DFT results

We ran GW (G0W0 from r²SCAN) on Pb$_3$MgS$_4$ (space group Cmmm, orthorhombic) and found that its optical absorption threshold at 10 per micron is 2.468 eV, its reflectivity at 589 nm is 33.60 %, its 589 nm refractive index is 3.748, its extinction coefficient at 589 nm is 0.191, its 193 nm refractive index is 1.030 and its extinction coefficient at 193 nm is 2.022.

We ran LDA on RbNiO$_6$I (space group P312, trigonal) (at 6 GPa) and found that its harmonic mean of the directional hole effective masses is 3.314 m0.

We ran PBEsol on MgSb$_4$O$_8$ (space group P$\bar{1}$, triclinic) and found that its optical absorption threshold at 10 per micron is 2.231 eV, its reflectivity at 589 nm is 28.56 %, its 589 nm refractive index is 3.276, its extinction coefficient at 589 nm is 0.242, its 193 nm refractive index is 1.773 and its extinction coefficient at 193 nm is 1.440.

When Tl$_2$CrF$_6$ (space group P$\bar{3}$m1, trigonal) is calculated with PBEsol, the lowest q = 0 optical phonon frequency ν$_{opt}$ (minus sign if imaginary) is 34.89 cm-1.

When Ce2CuO4 (space group I4/mmm) is calculated with PBEsol, the c$_{13}$ is 79.50 GPa, the c$_{33}$ is 258.4 GPa, the c$_{44}$ is 40.55 GPa, the maximum spin magnetic moment on a single atom is 0.568 Bohr magnetons, the Poisson's ratio (Voigt–Reuss–Hill average) is 0.317 and the polycrystalline P-wave velocity is 5.745 km/s.

When Co$_5$PbGe (space group P4/mmm, tetragonal) is calculated with LDA, the density of electronic states g(E) within roughly 0.2 eV on either side of the Fermi level is 1.700 states/eV per atom, the spin polarization near the Fermi level is -63.56 % and the maximum spin magnetic moment on a single atom is 1.320 Bohr magnetons.

We ran PET-OMat-S (machine-learned potential) on Mn$_3$Sn$_2$ (space group Pnma, orthorhombic) (biaxially strained by -0.75% in the (001) plane) and found that its volume per atom is 17 Å³ per atom.

When inverse spinel Mg$_2$TiO$_4$ (space group Imma, orthorhombic) (biaxially strained by +3% in the (010) plane) is calculated with rigid-ion Morse (force field), the volume per atom is 11 Å³ per atom.

We ran HISS on CoAg (space group P2$_1$/m, monoclinic) (remark: doubtful: it relaxed to a cell whose proportions differ from the given one's by over 8%) and found that its lowest q = 0 optical phonon frequency ν$_{opt}$ (minus sign if imaginary) is 68.69 cm-1.

We ran r2SCAN on Ni$_2$ZrSnO$_6$ (space group R3, rhombohedral) (ferromagnetic (0001) sheets with alternating magnetization) and found that its magnetic moment per atom is 0.0 μB/atom.

We ran r2SCAN on Ba$_4$AgAu$_2$Bi (space group R$\bar{3}$m, rhombohedral) and found that its volume per atom is 36 Å³ per atom.

When Na2InBiI6 (space group R3) is calculated with GLLB-SC, the effective mass of electrons is 0.88 m0.

We ran PET-OMat-S (machine-learned potential) on GaAl$_3$BN$_5$ (space group Cm, monoclinic) and found that its ΔE$_f$ is -1.1 eV per atom.

As measured, C3H8ClNO4 (P21/c) at ambient pressure has a volume of 9.71 Å³/atom (293 K, diffraction). When C$_3$H$_8$ClNO$_4$ (space group P2$_1$/c, monoclinic) (at 4 GPa) is calculated with r²SCAN+D3(BJ), the volume per atom is 8 Å³ per atom.

We ran r2SCAN on Ca$_3$MgMo$_4$O$_{16}$ (space group C2, monoclinic) and found that its volume per atom is 12 Å³ per atom.

When Pb3SSeTe (space group P3m1) is calculated with WC, the volume per atom is 30 Å³ per atom.

When Pb$_2$ScBiO$_6$ (space group Fm$\bar{3}$m, cubic) is calculated with DD-RSH-CAM, the calculated min. direct gap is 4.353 eV.

We ran PBEsol on Rb$_3$NaAu$_2$Sb$_2$ (space group Pm, monoclinic) (remark: doubtful) and found that its mean high-frequency relative permittivity is 8.571 and its zero-frequency electronic refractive index (directional average) is 2.928.

We ran MN15-L on Hf$_3$VS$_8$ (space group R$\bar{3}$m, rhombohedral) and found that its spin polarization near the Fermi level is 92.65 %.

When Np$_2$Te$_5$ (space group P4$_2$/nmc, tetragonal) ([110] axis strained uniaxially by +1.5%) is calculated with r2SCAN, the volume per atom is 30 Å³ per atom.

We ran PBEsol on Zn$_3$Hg$_5$Se$_4$Te$_4$ (space group Cm, monoclinic) (P1 ordering, 58% unlike pairs) and found that its volume per atom is 29 Å³ per atom.

We ran LDA on Ag$_2$Li$_2$TiS$_4$ (space group I$\bar{4}$2m, tetragonal) ([001] axis strained uniaxially by -2%) and found that its calculated energy gap is 1.8 eV.

When Na$_3$VTe$_4$ (space group I$\bar{4}$3m, cubic) is calculated with PBEsol, the Voigt–Reuss–Hill shear modulus is 3.63 GPa, the VRH Young's modulus is 10.27 GPa, the c$_{11}$ is 31.06 GPa, the c$_{12}$ is 15.04 GPa, the c$_{44}$ is 2.00 GPa and the Poisson's ratio (Voigt–Reuss–Hill average) is 0.416.

We ran PBEsol on SrCa2TeN4 (space group Pmn21) and found that its ΔE$_f$ is -0.5 eV per atom.

We ran r2SCAN on quadruple perovskite Cs$_4$CdBi$_2$Cl$_{12}$ and found that its effective mass of electrons is 0.58 m0.

We ran HSE06 on InPbGaF$_6$ (space group P312, trigonal) (in the unit cell of InCdGaF$_6$) and found that its calculated min. direct gap is 4.104 eV and its optical transition energy (median) is 8.169 eV.

When CdZnPbO$_4$ (space group P2/m, monoclinic) is calculated with MACE-MPA-0 (machine-learned potential), the ΔE$_f$ is -1.2 eV per atom.

We ran MACE-MPA-0 (machine-learned potential) on ScAu$_6$Zn (space group C2/m, monoclinic) (C2/m ordering) and found that its ΔE$_f$ is -0.3 eV per atom.

We ran PBEsol+DMFT on BaRuO3 (space group P63mc) (+1.5% biaxial strain in the (10-10) plane) and found that its maximum long-time d-shell magnetic moment in the paramagnetic phase is 0.758 Bohr magnetons, its maximum short-time (τ = 0) d-shell moment is 1.675 Bohr magnetons and its ratio of the quasiparticle effective mass to the band mass is 1.879.

When ScGaGe (space group Cmcm) is calculated with r2SCAN, the density of electronic states g(E) within roughly 0.2 eV on either side of the Fermi level is 0.346 states/eV per atom.

We ran rVV10 on Na$_2$H$_{16}$SO$_{12}$ (space group P$\bar{1}$, triclinic) (biaxially strained by +2.25% in the (001) plane) and found that its effective mass of electrons is 0.51 m0.

Measurements on unstrained Fe3C (Pnma) find a volume of 9.68 Å³/atom (160 K, diffraction). When Fe$_3$C (space group P6$_3$22, hexagonal) (biaxially strained by -0.75% in the (0001) plane) is calculated with PET-OMat-S (machine-learned potential), the volume per atom is 10 Å³ per atom.